{"compound": "chalcopyrite MgSiN₂", "space_group": "No. 122", "system": "temperature: 300, grain: 20", "method": "r2SCAN+rVV10", "lattice thermal conductivity along [001] at 300 K obtained by solving the BTE with r2SCAN force constants [W/(m·K)]": 59.51, "measured": "MgSiN2 (Pna21): thermal conductivity = 21.9 W/(m K) (ceramic)"}
{"compound": "Ag2MgSnTe4", "space_group": "I-4", "system": "temperature: 300", "method": "r2SCAN", "lattice thermal conductivity along [001] at 300 K obtained by solving the BTE with r2SCAN force constants [W/(m·K)]": 1.37}
{"compound": "orthorhombic Be₂GeO₄", "space_group": "No. 62", "system": "temperature: 300", "method": "r2SCAN", "lattice thermal conductivity along [001] at 300 K obtained by solving the BTE with r2SCAN force constants [W/(m·K)]": 53.92, "increase in κL from natural abundance to isotopically pure at 300 K in r2SCAN [%]": 7.4}
{"compound": "tetragonal AgGaGeSiP₄", "space_group": "No. 82", "system": "temperature: 300, grain: 50", "method": "r2SCAN", "lattice thermal conductivity along [001] at 300 K obtained by solving the BTE with r2SCAN force constants [W/(m·K)]": 16.26, "fraction of bulk lattice thermal conductivity retained at a grain size of 50 nm at 300 K (r2SCAN) [%]": 25}
{"compound": "monoclinic CuAuGa₂Te₄", "space_group": "No. 7", "system": "temperature: 300", "method": "r2SCAN", "lattice thermal conductivity along [001] at 300 K obtained by solving the BTE with r2SCAN force constants [W/(m·K)]": 1.33}
{"compound": "tetragonal AgInSiTe₄", "space_group": "No. 82", "system": "temperature: 300", "method": "r2SCAN", "lattice thermal conductivity along [001] at 300 K obtained by solving the BTE with r2SCAN force constants [W/(m·K)]": 1.97}
{"compound": "AlN", "system": "temperature: 300, grain: 20", "method": "r2SCAN", "lattice thermal conductivity along [001] at 300 K obtained by solving the BTE with r2SCAN force constants [W/(m·K)]": 311.82, "measured": "thermal conductivity = 285 W/(m K) (295 K)"}
{"compound": "Mg2AlSbN4", "space_group": "I-4", "system": "temperature: 300", "method": "r2SCAN", "lattice thermal conductivity along [001] at 300 K obtained by solving the BTE with r2SCAN force constants [W/(m·K)]": 56.26}